SrCd₂P₂ (P-3m1) was studied in HSE06, where its calculated electronic band gap equals 1.52 eV. Measurements on it find a band gap of 1.29 eV (a direct gap, at 298 K, by photoluminescence, on a powder).